Computed values

Formula  Space group  Case  Functional  Remark  Computed energy band gap [eV]  observed
Nd$_2$CoO$_4$  I4/mmm  -  PBEsol+SOC  doubtful  0.00  -
Co$_8$Zr$_3$Sc  R3m  -  hybrid DFT (HSE06)  -  0.00  -
ScGeSbSe$_4$  R3m  -0.8% biaxial strain in the (0001) plane  optB86b-vdW  doubtful: the gap is so narrow that the bands may be crossed or inverted  0.11  -
YScO3  Pnma  +1.5% uniaxial strain along [100]  DFT (r2SCAN)  -  5.00  YScO3 (amorphous): band gap = 6.0 eV (film)
TaAu$_3$Se$_4$  P$\bar{4}$3m  -  DFT (r2SCAN)  -  0.62  -
Y3ScO6  R-3  -  DD-r2SCANH  -  7.18  -
SnSeS  P4/mbm  on the lattice of PbSeS  mBEEF  -  0.00  SnSeS (alloy, P-3m1): band gap = 1.59 eV (nanostructure, diffuse reflectance)
Ti4Ru2NiAl9  P4mm  -  HISS  -  0.00  -
Cs$_6$OSe$_2$  P$\bar{3}$m1  at 0.5 GPa  WC  -  2.15  -
LaCaSe$_2$  P4/mmm  -  HSEsol+SOC  -  0.00  -
ordered ZnSe$_{0.25}$Te$_{0.75}$  Cmmm  -  hybrid DFT (HSE06)  -  0.00  -
GeSi$_5$  P2/c  +2% biaxial strain in the (001) plane  DFT (r2SCAN)  -  0.41  -
Ga4B3N6P  R3m  on the lattice of Al4B3N6P  hybrid DFT (HSE06)  -  1.71  -
NaScAg2Cl6  R3  at 6 GPa  RS-DDH  -  4.91  -
SnAuNi$_2$  Ama2  at 4 GPa  DFT (r2SCAN)  -  0.00  -
γ-InSe  R3m  -1.2% biaxial strain in the (10-10) plane  GLLB-SC  -  1.06  unstrained InSe (rhombohedral, R3m): band gap = 1.32 eV (indirect)